{"compound": "ordered In0.4Ga0.6P0.6As0.4", "space_group": "R3m, no. 160", "method": "MACE-MPA-0 (machine-learned potential)", "lowest optical phonon frequency at Γ (imaginary shown as negative) [cm^-1]": 38.92}
{"compound": "stannite-type FeCu2GeSe4", "method": "PBEsol", "magnetization M [μB/atom]": 0.0}
{"compound": "MnCaSiCO6", "space_group": "R3, no. 146", "method": "WC", "magnetization M [μB/atom]": 0.5}
{"compound": "Sr2ScRuO6", "space_group": "Fm-3m", "system": "on the lattice of Ba2ScRuO6", "method": "HSEsol", "lowest optical phonon frequency at Γ (imaginary shown as negative) [cm^-1]": -111.8}
{"compound": "Al2ZnSe4", "space_group": "I-42m, no. 121", "system": "ε_biax = +1% in the (110) plane", "method": "r2SCAN", "mean atomic volume [Å3/atom]": 24, "expt.": "unstrained Al2ZnSe4 (I-4): volume = 23.58 Å³/atom (diffraction)"}
{"compound": "AgScSr2F8", "space_group": "I4/mmm, no. 139", "method": "PET-MAD-S 1.6+D3(BJ) (machine-learned potential)", "lowest optical phonon frequency at Γ (imaginary shown as negative) [cm^-1]": 34.70}
{"compound": "Ga2Cd2AuAgTe6", "space_group": "P1, no. 1", "method": "r2SCAN+D4", "formation energy [eV/atom]": -0.3}
{"compound": "Ag2HgSiSTe3", "space_group": "Cm", "method": "r2SCAN", "lowest optical phonon frequency at Γ (imaginary shown as negative) [cm^-1]": 22.78}